Simulation summary

orthorhombic PtCuPS2 [Cmc2_1], neutral missing sulfur atom (v(S)) (next to 2 Cu and 2 Pt), 30-atom cell by HSE12 → computed widest band gap in the vicinity of the Fermi level 0.515 eV, computed energy of the lowest unoccupied state relative to the highest occupied state 0.515 eV
W3MoSe5Te3 [P1], neutral Se-on-Te antisite (next to 3 W), 24-atom cell, from the pure elements by LDA (remark: doubtful: it includes the strain energy of another functional's geometry) → E_f -0.66 eV
tetragonal Pb3SnSe4 (100) surface [I4/mmm], 6.1 Å film by BEEF-vdW → ionization potential 4.48 eV
KP2BiSe6 [P21], Ge substituting for Bi, 1 in 4 by r²SCAN → ΔE_sub 1.50 eV
rhombohedral Ga3AlAs3Sb [R3m] by r²SCAN (remark: doubtful: the gap is so narrow that the bands may be inverted) → hole effective mass (harmonic mean over directions) 0.124 m0
cubic CaAg [Pm-3m] by PET-OMat-S (machine-learned potential) → volume per atom 25.8 Å3/atom; vs experimental value: CaAg (Cmcm): volume 27.05 Å³/atom (diffraction)
Au6Zn8Ga [R-3] by PBEsol → volume per atom 17.0 Å3/atom
Cs2SrSn2Se4 [C2/m], (010) surface, 4.2 Å film by PET-MAD-S 1.6 (machine-learned potential) (remark: doubtful: the cells may differ in a second way, such as a distortion that only some of them made, so their differences needn't come from the stated change) → E_surf 0.27 J m⁻²
tetragonal NbRu3Al2 [P4/mmm], substitutional zinc impurity at the aluminum site (Zn(Al)), 1 in 8 by PET-OMAD-S (machine-learned potential) → ΔE_sub 1.47 eV
wurtzite-stannite Cu2ZnSiSe4, substitutional gallium impurity at the zinc site (Ga(Zn)), 1 in 4 by PET-OMat-S (machine-learned potential) → ΔE_sub 0.84 eV
natrochalcite-type NaH3Co2Mo2O10 by r2SCAN+rVV10 → computed widest band gap in the vicinity of the Fermi level 1.523 eV, computed energy of the lowest unoccupied state relative to the highest occupied state 1.523 eV
HgSe [Cmc21] by PBEsol → G_VRH 13.98 GPa, VRH-averaged elastic modulus E 38.44 GPa, Poisson's ratio (Hill) 0.375, longitudinal wave velocity of the polycrystalline aggregate 2.945 km s⁻¹, polycrystalline shear wave velocity 1.319 km s⁻¹, Debye temperature from elastic constants 144.4 K; vs experimental value: HgSe (F-43m): shear modulus 14.8 GPa (isotropic average of measured elastic constants), Poisson's ratio 0.361 (isotropic average of measured elastic constants); HgSe (zincblende, F-43m): Debye temperature 151 K (from elastic constants, low-temperature limit)
tetragonal YTi2Al4 [I4/mmm], neutral missing titanium atom (v(Ti)), 28-atom cell, from the pure elements by HSE06 (remark: doubtful: it includes the strain energy of another functional's geometry) → E_f 2.51 eV
2H-SiC [P6_3mc], substitutional sulfur impurity at the carbon site (S(C)), 1 in 18 by r²SCAN → RI at 589 nm 1.818, extinction coefficient κ (λ = 193 nm) 1.666
tetragonal TiPd4Ni3Ge4 [P-42m] by PBEsol → elastic stiffness constant C13 147.8 GPa, elastic stiffness constant C33 256.7 GPa, elastic stiffness constant C44 11.87 GPa, maximum site-projected spin moment 0.104 μ_B, Poisson's ratio (Hill) 0.461, longitudinal wave velocity of the polycrystalline aggregate 4.461 km s⁻¹
rhombohedral NaLuSe2 (11-20) surface [R-3m], 10.0 Å film by r²SCAN → E_surf 0.83 J m⁻²